Computed values

sphalerite (zinc(II) sulfide), +0.5% biaxial strain in the (111) plane
functional: PBEsol
volume per atom: 19 Å3/atom
experimental value: unstrained ZnS (F-43m): volume = 19.09 Å³/atom (diffraction)

IrO2 (space group Pa-3)
functional: PW91
volume per atom: 10 Å3/atom
experimental value: IrO2 (P42/mnm): volume = 10.68 Å³/atom (diffraction)

ordered Mn3In0.5Ga0.5C (space group P4/mmm)
functional: WC
DOS within ~0.2 eV of EF: 0.835 states/eV per atom
spin polarisation of the electronic states near the Fermi level: -31.40 %
maximum spin magnetic moment on a single atom: 2.677 μB

MoCSi (space group I4mm), -0.8% biaxial strain in the (001) plane
functional: PBE
calculated band gap: 0.0 eV